{"formula": "CaCo₂P₂", "sg": "I4/mmm, no. 139", "xc": "r2SCAN", "density of states within about 0.4 eV of the Fermi level [states/eV per atom]": 0.433, "spin polarisation near the Fermi level [%]": 18.34, "largest spin moment on one atom [μB]": 0.758, "experimental value": "ordered moment 0.35 μB (single crystal, for Co, 4.2 K, zero-field 59Co NMR)"}
{"formula": "ordered Al₀.₅InGa₀.₅NAs", "sg": "P2, no. 3", "xc": "PBE", "remark": "doubtful", "density of states within about 0.4 eV of the Fermi level [states/eV per atom]": 0.153}
{"formula": "Hf₂Al₃", "sg": "Fdd2, no. 43", "case": "neutral Al monovacancy (11-fold site), calculated in a cell of 30 atoms", "xc": "r2SCAN", "density of states within about 0.4 eV of the Fermi level [states/eV per atom]": 0.538}
{"formula": "TaCo2", "sg": "Fd-3m", "xc": "PBEsol", "density of states within about 0.4 eV of the Fermi level [states/eV per atom]": 1.391, "spin polarisation near the Fermi level [%]": -10.39, "largest spin moment on one atom [μB]": 0.301}
{"formula": "Zr2TiPtSi4", "sg": "Pm", "case": "As substituting for Si (site 2 of 4), under -2% of biaxial strain in the (001) plane (on the ordered crystal's own axes), 25% As", "xc": "r2SCAN", "remark": "doubtful: the average over energy may be far from the value at the Fermi level itself, and can even change the other way", "density of states within about 0.4 eV of the Fermi level [states/eV per atom]": 0.476}
{"formula": "ordered Hf₀.₂₅Ti₀.₇₅Si", "sg": "Pm, no. 6", "case": "Sc-for-Hf substitution, site fraction 1/4", "xc": "optB88-vdW", "density of states within about 0.4 eV of the Fermi level [states/eV per atom]": 0.417}
{"formula": "ordered TaS₀.₅Se₁.₅", "sg": "P3m1, no. 156", "case": "Br-for-Se substitution (site 3 of 3), site fraction 1/12", "xc": "LDA", "density of states within about 0.4 eV of the Fermi level [states/eV per atom]": 0.546}
{"formula": "ordered GaAs₀.₅Sb₀.₅", "sg": "R3m, no. 160", "case": "neutral Sb monovacancy (site 1 of 2), calculated in a cell of 32 atoms", "xc": "PBE", "density of states within about 0.4 eV of the Fermi level [states/eV per atom]": 0.131}
{"formula": "ZnAl2", "sg": "Immm", "xc": "LDA", "density of states within about 0.4 eV of the Fermi level [states/eV per atom]": 0.344}
{"formula": "MoCrB₈", "sg": "P-1, no. 2", "xc": "PBE", "density of states within about 0.4 eV of the Fermi level [states/eV per atom]": 0.116}
{"formula": "TiPtS₂Se₂", "sg": "P-3m1, no. 164", "xc": "SCAN", "density of states within about 0.4 eV of the Fermi level [states/eV per atom]": 0.362}
{"formula": "YRu₃B₂", "sg": "P6/mmm, no. 191", "xc": "PBE", "density of states within about 0.4 eV of the Fermi level [states/eV per atom]": 0.664}
{"formula": "Heusler LiPd₂Ga", "sg": "Fm-3m, no. 225", "case": "neutral Ga monovacancy, calculated in a cell of 32 atoms", "xc": "PBE", "remark": "doubtful", "density of states within about 0.4 eV of the Fermi level [states/eV per atom]": 0.298}
{"formula": "Pt₃Se₄Te₂", "sg": "P3m1, no. 156", "xc": "rev-vdW-DF2", "density of states within about 0.4 eV of the Fermi level [states/eV per atom]": 0.306}
{"formula": "fluorite-type NiSi₂", "case": "Sn-for-Si substitution, site fraction 1/16", "xc": "PBE", "density of states within about 0.4 eV of the Fermi level [states/eV per atom]": 0.305}
{"formula": "RhO₂", "sg": "P4₂/mnm, no. 136", "case": "F-for-O substitution, site fraction 1/16", "xc": "PBE", "density of states within about 0.4 eV of the Fermi level [states/eV per atom]": 0.591}
{"formula": "BiSb3Te6", "sg": "Cm", "case": "neutral Bi-on-Te antisite (next to 2 Sb), 30-atom cell", "xc": "PBE+D3", "density of states within about 0.4 eV of the Fermi level [states/eV per atom]": 0.222}
{"formula": "WC-type ZrTe", "case": "Ti-for-Zr substitution, doped with 25% titanium", "xc": "PBE", "density of states within about 0.4 eV of the Fermi level [states/eV per atom]": 0.390}
{"formula": "ordered TiSTe₀.₂₅Se₀.₇₅", "sg": "P3m1, no. 156", "xc": "PBE+D3(BJ)", "density of states within about 0.4 eV of the Fermi level [states/eV per atom]": 0.329, "energy of mixing from TiSSe and TiSTe in the P3m1 structure [meV/atom]": 0.869}
{"formula": "PtHg4", "sg": "Im-3m", "case": "neutral H interstitial, 25-atom cell", "xc": "PBE", "density of states within about 0.4 eV of the Fermi level [states/eV per atom]": 0.205}
{"formula": "ordered TiGe₀.₂₅Si₁.₇₅", "sg": "C2, no. 5", "case": "Al-for-Si substitution (site 4 of 5), doped with 14.3% aluminum", "xc": "PBEsol", "density of states within about 0.4 eV of the Fermi level [states/eV per atom]": 0.442}
{"formula": "TiNbCo₄", "sg": "F-43m, no. 216", "xc": "revPBE", "density of states within about 0.4 eV of the Fermi level [states/eV per atom]": 1.434, "spin polarisation near the Fermi level [%]": -11.08, "largest spin moment on one atom [μB]": 0.419}
{"formula": "ordered Sn₀.₂₅Si₀.₂₅Ge₀.₅", "sg": "R3m, no. 160", "case": "Al-for-Si substitution, site fraction 1/7", "xc": "optB86b-vdW", "density of states within about 0.4 eV of the Fermi level [states/eV per atom]": 0.128}
{"formula": "δ-MoN", "sg": "P63mc", "xc": "PBEsol", "density of states within about 0.4 eV of the Fermi level [states/eV per atom]": 0.408}
{"formula": "ordered Si₀.₅Ge₀.₁Sn₀.₄", "sg": "R3m, no. 160", "xc": "PBE", "density of states within about 0.4 eV of the Fermi level [states/eV per atom]": 0.050, "shear modulus (Hill average) [GPa]": 38.59, "Young's modulus (Hill average) [GPa]": 94.22, "elastic constant C11 [GPa]": 112.5, "elastic constant C12 [GPa]": 31.74, "elastic constant C13 [GPa]": 23.93}
{"formula": "WMo2ReS8", "sg": "Pmm2", "xc": "TPSS", "remark": "doubtful: the cell's symmetry or starting geometry may have kept it from a lower structure", "density of states within about 0.4 eV of the Fermi level [states/eV per atom]": 0.234}
{"formula": "alpha-MgPd₃", "case": "neutral Pd-on-Mg antisite defect, calculated in a cell of 32 atoms", "xc": "PBE", "remark": "doubtful", "density of states within about 0.4 eV of the Fermi level [states/eV per atom]": 0.809}
{"formula": "CoNiGeSi₃", "sg": "R3m, no. 160", "case": "Al-for-Ni substitution, site fraction 1/4", "xc": "PBE", "density of states within about 0.4 eV of the Fermi level [states/eV per atom]": 0.331}
{"formula": "Pt₃S₂Se₄", "sg": "P-3m1, no. 164", "case": "neutral Se monovacancy (site 1 of 2), calculated in a cell of 36 atoms", "xc": "optB88-vdW", "remark": "doubtful: the average over energy may be far from the value at the Fermi level itself, and can even change the other way", "density of states within about 0.4 eV of the Fermi level [states/eV per atom]": 0.238}
{"formula": "HfSTe", "sg": "P3m1, no. 156", "xc": "LDA", "density of states within about 0.4 eV of the Fermi level [states/eV per atom]": 0.226}
{"formula": "TaVNbTe₆", "sg": "Cm, no. 8", "xc": "revPBE", "density of states within about 0.4 eV of the Fermi level [states/eV per atom]": 0.452}
{"formula": "AuAg₃Cu₈Sn₄", "sg": "Cm, no. 8", "case": "Li-for-Ag substitution (next to 1 Ag, 7 Cu and 4 Sn), site fraction 1/6", "xc": "PBE", "density of states within about 0.4 eV of the Fermi level [states/eV per atom]": 0.296}